DFT results

Within HSE, SnMnF6 (No. 2) (fixed CuSnF6 cell) is found to have a min. optical phonon freq. at Γ (imag. as negative) of 93.41 cm-1.
Within PBEsol+SOC, WFe3V4 (No. 229) is found to have a N(E) within ~0.4 eV of EF of 1.107 states/eV per atom, a largest atomic spin magnetic moment of 1.265 μB and a maximum magnitude of the site-projected orbital moment of 0.034 μB.
PdSiS4 (P-1) was studied in r2SCAN+D3(BJ), where its length of lattice vector a equals 3.361 Å, its b equals 5.864 Å, its lattice parameter c equals 5.948 Å, its density equals 3.940 g/cm3, its mean nearest-neighbor separation equals 2.305 Å and its mean bond length at the Si site for 6-fold coordination equals 2.307 Å.
Within GGA-PBEsol, MgAgCl3 (R-3) (+4.5% biaxial strain in the (0001) plane) (remark: without LO-TO splitting) is found to have a top zone-centre optical mode of 265 cm-1.
Within r2SCAN+D3(BJ), Mg5TeSe4 (Immm) is found to have a formation energy from the elements of -1.4 eV per atom.
GaAlIn2Te6 (No. 1) was studied in r²SCAN, where its shear sound speed (polycrystalline) equals 1.666 km s⁻¹ and its Debye temperature ΘD from the average sound velocity equals 168.7 K.
Within r²SCAN, HfPbO3 (No. 148) is found to have a V/N of 17 A^3/atom. Experiment gives HfPbO3 (Pbam) a volume of 14.12 Å³/atom (diffraction).
AgF (No. 194) ((0001) plane strained biaxially by -2.4%) was studied in PET-OMat-S (machine-learned potential), where its elastic strain energy equals 1.771 meV per atom and its avg. in-plane stress (+ = tension) equals -0.825 GPa.
Within LDA, RbAg3Te2 (P-3m1) (+0.8% biaxial strain in the (0001) plane) (remark: doubtful: it relaxed to a cell whose proportions differ from the given one's by over 8%) is found to have a V/N of 31 A^3/atom. Experiment gives unstrained RbAg3Te2 (C2/m) a volume of 28.47 Å³/atom (diffraction).
ZnLaPN (No. 160) was studied in r²SCAN, where its formation energy from the elements equals -0.8 eV per atom.
Within r2SCAN50, Cd3SeTe2 (No. 186) is found to have a calculated band gap of 3.4 eV.
HfCaO3 (No. 63) was studied in GGA-PBEsol (remark: without LO-TO splitting), where its top zone-centre optical mode equals 730 cm-1.